With DFT-PBE, we obtain for Ni2MnGa(100) surface (I4/mmm) (slab thickness = 3.8 Å) a workfunction of 4.23 eV. With DFT (r2SCAN), we obtain for a vanadium-for-Ta substitution in TiTaAl6 (Cmmm) (substituted fraction x = 1/4) a DOS within ~0.4 eV of EF of 0.308 states/eV per atom. With MACE-MPA-0 (machine-learned potential), we obtain for Mg3ZnHg2O6 (C2) an incompressibility of 96 GPa. Calculations on NbMoAs2(11-20) surface (P-6m2) (slab thickness = 9.5 Å) with DFT-PBEsol yield a DOS within ~0.2 eV of EF of 0.750 states/eV per atom. With r2SCAN+SOC, we obtain for ThWB4(010) surface (Cmmm) (slab thickness = 4.8 Å) (remark: doubtful: it includes the strain energy of another functional's geometry) a surface energy of 2.53 J m-2. With DFT-PBEsol, we obtain for fcc Cu(110) surface (slab thickness = 8.8 Å) a nearest-neighbor distance averaged over all atoms of 2.468 Å, a film thickness (nucleus to nucleus) of 7.411 Å and a minimum distance between any two atoms of 2.453 Å. With DFT-PBEsol, we obtain for a Ge-for-Si substitution (Ge_Si) (12-fold site) in TiSi2 (C2/c) (substituted fraction x = 1/20) a DOS within ~0.4 eV of EF of 0.286 states/eV per atom. With DFT-PBE, we obtain for a (111) film of K (about 12 Å thick, with In for the outermost K) a nearest-neighbor distance averaged over all atoms of 3.917 Å, a height difference Δz between the highest and lowest atoms of 9.250 Å and a substituent–host nearest-neighbor distance in the film of 3.664 Å. Calculations on Hf2ZrC3(10-10) surface (P-3m1) (slab thickness = 11.4 Å) with DFT-PBE yield a nearest-neighbor distance averaged over all atoms of 2.226 Å, a film thickness (nucleus to nucleus) of 10.09 Å and a minimum distance between any two atoms of 2.137 Å. With RPBE, we obtain for rock salt PbSe a computed Eg of 0.24 eV. Measurements on it find a band gap of 0.27 eV (powder, diffuse reflectance). Calculations on neutral interstitial Au (Au_i) in PtAu (R-3m) (calculated in a cell of 32 atoms) with DFT (LDA) (remark: doubtful) yield a DOS within ~0.4 eV of EF of 0.666 states/eV per atom. Calculations on HfNbW4Zr2Si8 (Pm) with r2SCAN+SOC (remark: doubtful: it includes the strain energy of another functional's geometry) yield an alloy formation enthalpy from the Pm parent compounds HfW2ZrSi4 and NbW2ZrSi4 of 1.432 meV atom⁻¹. With PBE0, we obtain for Ca2VN3(001) surface (C2/c) (slab thickness = 11.5 Å) an electron affinity (EA) of 2.01 eV. Calculations on a (001) thin film of HfO2 (thickness: approx. 10 Å) with DFT (r2SCAN) yield an electron affinity (EA) of 3.40 eV. Calculations on a neutral O-site vacancy (V_O) (next to 1 Hf and 1 Ti) in Ba3HfTi2O9 (Cmm2) (calculated in a cell of 30 atoms) with DFT (r2SCAN) yield a total spin magnetic moment of the cell of 0.001 μ_B and a highest spin moment of any atom of 0.264 μ_B. Calculations on Ag2Tl2AsCl (Pmn21) with SevenNet-0 (machine-learned potential) (remark: without LO-TO splitting) yield a top zone-centre optical mode of 240 cm^-1. Calculations on a vanadium-for-Hf substitution (next to 4 S and 2 Se) in Hf3ZrS5Se3 (Cm) (substituted fraction x = 1/6) with PET-OMat-S+D3(BJ) (machine-learned potential) yield a substitution energy of 2.86 eV. With PET-OMat-S (machine-learned potential), we obtain for Hf2ZrCN2 (I4mm) a lowest optical phonon frequency at Γ (imaginary shown as negative) of 128.8 cm^-1. Calculations on Ga substituting for Al in CaAl2Si2 (P-3m1) (25% Ga) with DFT (r2SCAN) yield a DOS within ~0.4 eV of EF of 0.112 states/eV per atom. With DFT-PBE, we obtain for a Mn-for-Si substitution (Mn_Si) (site 2 of 5) in Si5Ge3Sn2 (R3m) (Mn doping level: 6.67%) a unit-cell parameter a of 4.104 Å, a lattice constant c of 49.93 Å, a mean distance between the dopant and its 4 nearest neighbours of 2.453 Å and a ΔV/V (per-atom volumes) of 0.096 %. With PET-OMAD-S (machine-learned potential), we obtain for beta-Sn3N4 (P63/m) an elastic tensor component C11 of 152.2 GPa, an elastic tensor component C12 of 108.5 GPa, an elastic tensor component C13 of 68.74 GPa, an elastic tensor component C33 of 238.1 GPa and an elastic tensor component C44 of -14.99 GPa. With DFT-PBE, we obtain for Zr3HfO8 (Amm2) a unit-cell parameter a of 3.615 Å, a lattice parameter b of 7.226 Å and a lattice constant c of 10.54 Å. Calculations on W2MoSiGe5 (C2) with DFT-PBE yield a mean bond length at the Si site for 10-fold coordination of 2.715 Å and a mean bond length at the Ge site for 10-fold coordination of 2.733 Å. With SCAN, we obtain for 2H-SiC(10-10) surface (P63mc) (13.3 Å layer with hydrogen surface passivation) a valence band maximum below the vacuum level of 5.15 eV. Calculations on hexagonal Rb3Sb(0001) surface (slab thickness = 11.1 Å) with DFT-PBEsol yield a valence band maximum below the vacuum level of 2.12 eV. Experimentally, Rb3Sb (P63/mmc) has an ionisation energy of 2.2 eV (film, effective photoemission threshold of photocathode). Calculations on a neutral Te-site vacancy (V_Te) (site 3 of 4) in Cd5SeTe4 (Cm) (30-atom simulation cell, with respect to the elemental phases) with DFT (LDA) (remark: doubtful: it includes the strain energy of another functional's geometry) yield a ΔEf of 3.41 eV. With r2SCAN+D3(BJ)-ATM, we obtain for HfTiGeSi3(100) surface (C2) (slab thickness = 4.3 Å) a workfunction of 4.12 eV. With DFT-PBE, we obtain for a C-for-N substitution (C_N) (next to 3 Ge and 1 Si) in Ge3Si3N8 (R-3m) (substituted fraction x = 1/16) a unit-cell parameter a of 5.694 Å, a lattice constant c of 14.09 Å, a mean distance between the dopant and its 4 nearest neighbours of 1.957 Å and a ΔV/V (per-atom volumes) of 1.047 %. Calculations on wurtzite GaAs(11-20) surface (P63mc) (slab thickness = 12.0 Å) with DFT-PBE yield an electron affinity (EA) of 3.84 eV. Experiment gives GaAs (F-43m) an electron affinity of 4.06 eV (single crystal, n-type, net donors 1e16 cm-3). Calculations on the (010) surface of Y2AlSnSi2 (C2/m) (4.2 Å film) with DFT-PBE yield a DOS within ~0.2 eV of EF of 0.532 states/eV per atom. Calculations on Ta2V3CN4(110) surface (I4/mmm) (slab thickness = 6.3 Å) with DFT-PBEsol yield a workfunction of 3.42 eV. With vdW-DF-cx, we obtain for a B-for-C substitution (B_C) (4-fold site) in WSiC2 (R3m) (substituted fraction x = 1/14) a DOS within ~0.4 eV of EF of 0.390 states/eV per atom.